Calculated properties

With GGA-PBEsol, we obtain for SrZrO3 (space group R-3c) a mean atomic volume of 14 Å³/atom. Measurements on SrZrO3 (Pnma) find a volume of 13.79 Å³/atom (diffraction).